Simulation summary

Sr3Zn3BiAs2H3 (R3)
functional: HSE06
atomic volume: 20.1 Å^3/atom

CoGe4 (Ccce)
functional: PBEsol
atomic volume: 15.8 Å^3/atom

Sb4Se4TeS (P2/m)
functional: PET-OMAD-S+D3(BJ) (machine-learned potential)
atomic volume: 25.1 Å^3/atom

NbSeS4 (C2/c)
functional: rev-vdW-DF2
atomic volume: 22.2 Å^3/atom

rubidium dichloroiodide (P6_3/mmc)
functional: WC
atomic volume: 45.8 Å^3/atom

OsHBr6 (C2/m), at a pressure of 2 GPa
functional: r2SCAN+D3(BJ)
atomic volume: 24.2 Å^3/atom

zircon lutetium orthovanadate
functional: HSE06
atomic volume: 12.8 Å^3/atom
experiment: volume = 12.80 Å³/atom (298 K, diffraction)

Ba2TaSnO6 (P4/mmm), uniaxial strain ε = +1.5% along [110]
functional: r2SCAN
atomic volume: 14.6 Å^3/atom

BaMn2Bi2 (I4/mmm), at a pressure of 1 GPa
functional: r2SCAN+rVV10
atomic volume: 28.6 Å^3/atom

YAu2Cd (Fm-3m)
functional: PET-OMat-S (machine-learned potential)
atomic volume: 21.2 Å^3/atom

boron suboxide (R-3m), at a pressure of 2 GPa
functional: r2SCAN
atomic volume: 7.3 Å^3/atom
experiment: B6O (R-3m) at ambient pressure: volume = 7.34 Å³/atom (diffraction)

molybdenum diphosphide (C2/m), +3% equibiaxial strain in (001)
functional: PBEsol
atomic volume: 14.9 Å^3/atom

BaAg2S2 (P-3m1)
functional: HSE12
atomic volume: 24.2 Å^3/atom
experiment: volume = 23.97 Å³/atom (diffraction)

NbMo2 (P4/mmm)
functional: PET-OMat-S (machine-learned potential)
atomic volume: 16.5 Å^3/atom

hafnium tungstate (P-3m1)
functional: LDA
remark: doubtful: it relaxed to a cell whose proportions differ from the given one's by over 8%
atomic volume: 15.3 Å^3/atom

CoPdNi2N (P4/mmm)
functional: HSE12s
atomic volume: 11.6 Å^3/atom